DFT results

- chalcopyrite InGaP2 in I-42d, gap: HSE06, wavelength: 589, thickness: 500: an independent-particle absorption spectrum (r2SCAN, shifted to HSE06's gap) calculated height of the onset of absorption above the band gap 0.06 eV, refractive index at 589 nm 3.32, birefringence at 589 nm 0.020
- Mg2MnWO6 in R3: r2SCAN+U volume 10.8 Å³ per atom
- Cu2SiO3 in Cmc21, temperature: 300: Boltzmann equation in the hybrid HSE06 (remark: relaxed again to a b axis 6% longer than its try's) mean lattice thermal conductivity at 300 K by the Boltzmann equation in HSE06 3.56 W/(m K), lattice thermal conductivity in its worst direction at 300 K by the Boltzmann equation in HSE06 2.57 W/(m K), ratio of the best direction's lattice thermal conductivity to the worst's at 300 K by the Boltzmann equation in HSE06 1.88, mean width of the phonons, as a share of their frequency, at 300 K by the Boltzmann equation in HSE06 2.82 %, share of the lattice thermal conductivity that is tunnelling between modes at 300 K by the Boltzmann equation in HSE06 9.88 %
- Hf₂AlGe₃ in No. 38, spin-orbit: if heavy: Eliashberg theory (on r2SCAN's linear response, with PBEsol's spin-orbit correction) superconducting temperature by isotropic Eliashberg theory 0.0 K, superconducting temperature by anisotropic Eliashberg theory in r2SCAN, with any correction for spin-orbit coupling 0.0 K, electron-phonon coupling λ 0.29, logarithmic mean energy of the phonons that couple in r2SCAN, with any correction for spin-orbit coupling 16.8 meV, Sommerfeld coefficient γ in r2SCAN, with any correction for spin-orbit coupling 4.78 mJ/(mol K²), product of λ and the phonons' mean square energy in r2SCAN, with any correction for spin-orbit coupling 119 meV²
- BaZnO₂ in No. 152: r2SCANh static dielectric constant 13.1
- Fe₃Pd₄Cu in No. 123: r2SCAN, with independent particles film's extinction coefficient k at 248 nm 2.18, film's refractive index n at 248 nm 1.32
- Ga₂Si₂O₇ in No. 12: HSE06 calculated band gap 5.74 eV
- In₂BiAs in No. 122: HSE06+D3 calculated band gap 0.00 eV
- CuCr2O4 in I41/amd: r2SCANh calculated band gap 1.56 eV
- A15 Nb₃Bi: r2SCAN ratio of the second-greatest to the greatest of the three principal plasma energies 1, share of sunlight that a flat surface absorbs 40 %, transmittance of daylight through a film 10 nm thick 14 %, plasmonic quality −ε1/ε2 at 633 nm 0.00, reflectance at 633 nm 57 %, contrast of the reflectance between polarisations at 633 nm 0 points
- WMn₂B₄ in No. 71: PBEsol density 9.60 g/cm³, energy above competing phases 15 meV/atom, states at Fermi level 0.32 per eV per atom
- Ag3CdI3 in C2/m: r2SCAN+rVV10 bulk modulus 10 GPa
- 1T-PtTe₂: r2SCAN+rVV10 density 9.97 g/cm³, energy above competing phases -80 meV/atom, cohesive energy 4.14 eV/atom, states at Fermi level 0.40 per eV per atom; vs experimental value: density 10.16 g/cm³ (moncheite)
- MgPd₂ in No. 62: r2SCAN+rVV10 formation energy -0.57 eV per atom
- chalcopyrite CuInS₂: r2SCAN+rVV10 volume 20.9 Å³ per atom; vs experimental value: volume 21.20 Å³/atom (diffraction)
- Dy₂Ni₂In in No. 127: r2SCAN+rVV10 (remark: 4f moments left out) magnetic moment 0.00 μB per atom
- CaPt4In6 in I-42m: the Boltzmann equation for a metal (r2SCAN, scaled by Ziman's formula, with PBEsol's spin-orbit correction) phonon-limited resistivity at 77 K by Ziman's formula in r2SCAN, with any correction for spin-orbit coupling 15.87 μΩ cm
- chalcopyrite CuAlSe₂ in No. 122: r2SCAN+rVV10, Reuss's bound at 300 K Reuss bulk modulus at 300 K by r2SCAN with dispersion forces 72.4 GPa; vs experimental value: bulk modulus 84 GPa (chalcopyrite)
- KAgSe in No. 129: r2SCAN formation energy -0.80 eV per atom
- Ba3ZnO4 in R-3c: PBEsol, with HSE06's band energies weighted electron mobility, the mobility times the density-of-states mass to the power 3/2 27 cm²/(V s), electron mobility along c, where the crystal is tetragonal, trigonal or hexagonal 8 cm²/(V s)
- CdMnSnO4 in P4122, temperature: 300: Boltzmann equation in r2SCAN+U mean width of the phonons, as a share of their frequency, at 300 K by the Boltzmann equation in r2SCAN+U 2.00 %, share of the lattice thermal conductivity that is tunnelling between modes at 300 K by the Boltzmann equation in r2SCAN+U 6.00 %
- CaV₃O₈ in No. 12: r2SCANh calculated least direct gap 1.85 eV, density 3.36 g/cm³, energy above competing phases 17 meV/atom
- CuMgInTe₃ in No. 8: r2SCAN+rVV10 with independent particles and HSE06's gap spread of the onset of absorption between polarisations 0.21 eV, electronic permittivity by independent particles 7.86, limiting solar efficiency of a film 500 nm thick 28.9 %, absorption coefficient at 589 nm 9.27 per μm
- CuBSeS in No. 24: r2SCAN density 4.99 g/cm³, energy above competing phases 37 meV/atom, cohesive energy 4.20 eV/atom